Calculated properties

formula; space group; system; experiment; functional; remark; result
Cd4S3Te; P-4m2, No. 115; neutral vacancy on the S sublattice (V_S) (site 1 of 2), calculated in a cell of 32 atoms; -; HSE06 hybrid DFT; -; "calculated maximum bandgap in the neighbourhood of the Fermi energy 1.522 eV; calculated highest occupied to lowest unoccupied eigenvalue gap 1.522 eV"
tungstia; P-421m, No. 113; -; WO3 (P21/c): band gap 2.8 eV (approximate); r2SCAN meta-GGA; -; "calculated maximum bandgap in the neighbourhood of the Fermi energy 1.540 eV; calculated highest occupied to lowest unoccupied eigenvalue gap 1.540 eV"
alpha-calcium difluoride; -; -; band gap 12.0 eV; AM05; -; "calculated maximum bandgap in the neighbourhood of the Fermi energy 7.334 eV; calculated highest occupied to lowest unoccupied eigenvalue gap 7.334 eV"
LiHg2TlS4; I-42m, No. 121; substitutional Cl impurity at the S site (Cl_S), substitution level 1/16; -; DFT-LDA; -; "calculated maximum bandgap in the neighbourhood of the Fermi energy 0.351 eV; calculated highest occupied to lowest unoccupied eigenvalue gap 0.000 eV"
Mg2Sn2GeO8; C2/m, No. 12; substitutional Si impurity at the Sn site (Si_Sn), substitution level 1/4; -; HSE06 hybrid DFT; -; "calculated maximum bandgap in the neighbourhood of the Fermi energy 4.458 eV; calculated highest occupied to lowest unoccupied eigenvalue gap 4.458 eV"
1T-HfS2; P-3m1; -; band gap 2.06 eV (20 K, transmittance and thermoreflectance); HSE06 hybrid DFT; -; "calculated maximum bandgap in the neighbourhood of the Fermi energy 1.853 eV; calculated highest occupied to lowest unoccupied eigenvalue gap 1.853 eV"
BiCrF6; R-3; neutral F vacancy, 32-atom cell; -; GW (G0W0@r²SCAN); -; "calculated maximum bandgap in the neighbourhood of the Fermi energy 3.451 eV; calculated highest occupied to lowest unoccupied eigenvalue gap 3.451 eV"
Ge7SbSi16; P-3m1, No. 164; pair in the far arrangement; -; r²SCAN+SOC; -; "calculated maximum bandgap in the neighbourhood of the Fermi energy 0.223 eV; calculated highest occupied to lowest unoccupied eigenvalue gap 0.000 eV"
In7GaSe5S3; P3m1, No. 156; neutral vacancy on the Se sublattice (V_Se) (site 2 of 5), calculated in a cell of 48 atoms; -; HSE06+D3(BJ); -; "calculated maximum bandgap in the neighbourhood of the Fermi energy 1.152 eV; calculated highest occupied to lowest unoccupied eigenvalue gap 1.152 eV"
Sc3NO3; P21/m, No. 11; -; -; HSE06 hybrid DFT; -; "calculated maximum bandgap in the neighbourhood of the Fermi energy 2.444 eV; calculated highest occupied to lowest unoccupied eigenvalue gap 2.444 eV"
osmium disilicide; Cmce, No. 64; substitutional Mn impurity at the Os site (Mn_Os) (site 2 of 2), substitution level 1/8; undoped OsSi2 (β-FeSi2 type, orthorhombic, Cmce): band gap 1.4 eV (300 K, indirect); DD-RSH-CAM; -; "calculated maximum bandgap in the neighbourhood of the Fermi energy 0.382 eV; calculated highest occupied to lowest unoccupied eigenvalue gap 0.382 eV; cell spin magnetic moment 1 Bohr magnetons; highest spin magnetic moment among all atomic sites 3.169 Bohr magnetons"
YScIn2N4; Cmmm, No. 65; neutral interstitial O (O_i), calculated in a cell of 32 atoms; -; HISS; -; "calculated maximum bandgap in the neighbourhood of the Fermi energy 1.942 eV; calculated highest occupied to lowest unoccupied eigenvalue gap 1.942 eV"
BaAgAsTe3; P21/m; Rb substituting for Ba, 1 in 4; -; r²SCAN+SOC; -; "calculated maximum bandgap in the neighbourhood of the Fermi energy 0.291 eV; calculated highest occupied to lowest unoccupied eigenvalue gap 0.000 eV"
dimagnesium silicate; P-3m1, No. 164; substitutional Co impurity at the Si site (Co_Si), substitution level 1/6; undoped Mg2SiO4 (forsterite, Pnma): band gap 8.7 eV (300 K, normal-incidence specular reflectance); HSE06 hybrid DFT; doubtful; calculated maximum bandgap in the neighbourhood of the Fermi energy 3.062 eV
gallium monosulfide; R-3m, No. 166; substitutional Si impurity at the S site (Si_S), substitution level 1/14; GaS (3-layer polytype, R-3m): band gap 2.55 eV (film, room-temperature photoluminescence); DFT-LDA; -; "calculated maximum bandgap in the neighbourhood of the Fermi energy 0.367 eV; calculated highest occupied to lowest unoccupied eigenvalue gap 0.173 eV"
wurtz-stannite Cu2CdSiS4; -; substitutional Pt impurity at the Si site (Pt_Si), substitution level 1/4; undoped Cu2CdSiS4 (orthorhombic, Pmn21): band gap 2.45 eV; HSE06 hybrid DFT; -; "calculated maximum bandgap in the neighbourhood of the Fermi energy 0.962 eV; calculated highest occupied to lowest unoccupied eigenvalue gap 0.663 eV"
Ruddlesden-Popper Ba2SnO4; I4/mmm; Nb substituting for Sn, 1 in 5; -; DD-RSH-CAM; -; "calculated maximum bandgap in the neighbourhood of the Fermi energy 3.342 eV; calculated highest occupied to lowest unoccupied eigenvalue gap 2.811 eV; cell spin magnetic moment 1 Bohr magnetons; highest spin magnetic moment among all atomic sites 0.560 Bohr magnetons"
InAlN2; R3m, No. 160; substitutional As impurity at the N site (As_N) (next to 1 Al and 3 In), substitution level 1/16; Al0.5In0.5N (alloy, wurtzite, P63mc): optical gap 2.56 eV (film, sputtered on sapphire, degenerate n-type 10^20-10^21 cm-3, Burstein-Moss shifted); HSE06 hybrid DFT; -; "calculated maximum bandgap in the neighbourhood of the Fermi energy 0.383 eV; calculated highest occupied to lowest unoccupied eigenvalue gap 0.383 eV"
Al8P6AsSb; Amm2, No. 38; substitutional Ge impurity at the As site (Ge_As), substitution level 1/4; -; BEEF-vdW; -; "calculated maximum bandgap in the neighbourhood of the Fermi energy 0.646 eV; calculated highest occupied to lowest unoccupied eigenvalue gap 0.000 eV"
HfSn4S6Se4; P3m1, No. 156; -; -; r²SCAN+rVV10; -; "calculated maximum bandgap in the neighbourhood of the Fermi energy 0.603 eV; calculated highest occupied to lowest unoccupied eigenvalue gap 0.603 eV"
CsK2Br3; Immm, No. 71; neutral antisite Cs on the K sublattice (Cs_K), calculated in a cell of 30 atoms; -; revPBE0; -; "calculated maximum bandgap in the neighbourhood of the Fermi energy 6.408 eV; calculated highest occupied to lowest unoccupied eigenvalue gap 6.408 eV"
barium metatitanate; C2/m, No. 12; neutral vacancy on the O sublattice (V_O) (site 2 of 3), calculated in a cell of 30 atoms; undoped BaTiO3 (tetragonal, P4mm): band gap 3.2 eV (approximate); DD-r²SCANH; -; "calculated maximum bandgap in the neighbourhood of the Fermi energy 3.195 eV; calculated highest occupied to lowest unoccupied eigenvalue gap 2.960 eV"
InGa3P3As; Pm; neutral P-on-In antisite, 32-atom cell; -; evGW0@PBEsol; doubtful; calculated maximum bandgap in the neighbourhood of the Fermi energy 0.726 eV
Ag5F3Br2; C2/m; neutral Ag interstitial, 30-atom cell; -; HSE06 hybrid DFT; -; "calculated maximum bandgap in the neighbourhood of the Fermi energy 0.787 eV; calculated highest occupied to lowest unoccupied eigenvalue gap 0.000 eV"
Al6PAs3Sb2; Pm, No. 6; neutral interstitial Li (Li_i), calculated in a cell of 24 atoms; -; r2SCAN meta-GGA; -; "calculated maximum bandgap in the neighbourhood of the Fermi energy 1.215 eV; calculated highest occupied to lowest unoccupied eigenvalue gap 0.000 eV"
MoSeTe; P-3m1, No. 164; neutral vacancy on the Te sublattice (V_Te) (site 2 of 2), calculated in a cell of 36 atoms; -; M06; -; "calculated maximum bandgap in the neighbourhood of the Fermi energy 1.149 eV; calculated highest occupied to lowest unoccupied eigenvalue gap 1.149 eV"
Cd2ZnS2Se; Cm, No. 8; substitutional Au impurity at the Zn site (Au_Zn), substitution level 1/5; -; HSE06+D3(BJ); -; "calculated maximum bandgap in the neighbourhood of the Fermi energy 1.118 eV; cell spin magnetic moment 1 Bohr magnetons; highest spin magnetic moment among all atomic sites 0.238 Bohr magnetons"
K2PdO2; Cmc21, No. 36; neutral vacancy on the Pd sublattice (V_Pd), calculated in a cell of 30 atoms; -; DD-r²SCANH; doubtful; calculated maximum bandgap in the neighbourhood of the Fermi energy 1.787 eV
Ga2S2Te; I41md, No. 109; substitutional As impurity at the S site (As_S), substitution level 1/12; -; HSE12s; -; "calculated maximum bandgap in the neighbourhood of the Fermi energy 2.482 eV; calculated highest occupied to lowest unoccupied eigenvalue gap 0.000 eV"
Tl4ZrS4; C2/m; Cs substituting for Tl (4-fold site), 1 in 12; -; DD-PBE0; -; "calculated maximum bandgap in the neighbourhood of the Fermi energy 1.823 eV; calculated highest occupied to lowest unoccupied eigenvalue gap 1.823 eV"
Cd2Zn2S3Se; Fmm2, No. 42; substitutional Cu impurity at the Zn site (Cu_Zn), 25% Cu-doped; -; DFT-LDA; -; "calculated maximum bandgap in the neighbourhood of the Fermi energy 0.783 eV; calculated highest occupied to lowest unoccupied eigenvalue gap 0.000 eV"
Ba2LaRuO6; R-3, No. 148; substitutional Ga impurity at the Ru site (Ga_Ru), substitution level 1/4; -; r²SCAN+rVV10; "not the ground state; doubtful"; calculated maximum bandgap in the neighbourhood of the Fermi energy 0.719 eV